Calculated properties

We ran GGA-PBE on spinel ZnGa2O4 (Fd-3m) and found that its static k value is 12. When ZnGa2O4 (Fd-3m) is measured, the static permittivity is 11.3 (single crystal, capacitance). We ran r²SCAN0 on cubic Sc2O3 (Ia-3) and found that its static k value is 14. As measured, Sc2O3 (Ia-3) has a static permittivity of 14. When chalcopyrite ZnSiAs2 is calculated with PBE0, the static k value is 12. We ran r²SCAN+rVV10 on monoclinic Mo3K2O10 (No. 15) and found that its static k value is 8. In experiments on it, the static permittivity is 5.6 (ceramic, microwave frequency, sintered at 520 °C). We ran r²SCAN on BaTi5O11 (P21/c) and found that its static k value is 49. Experimentally, it has a static permittivity of 42 (monoclinic, ceramic, microwave frequency).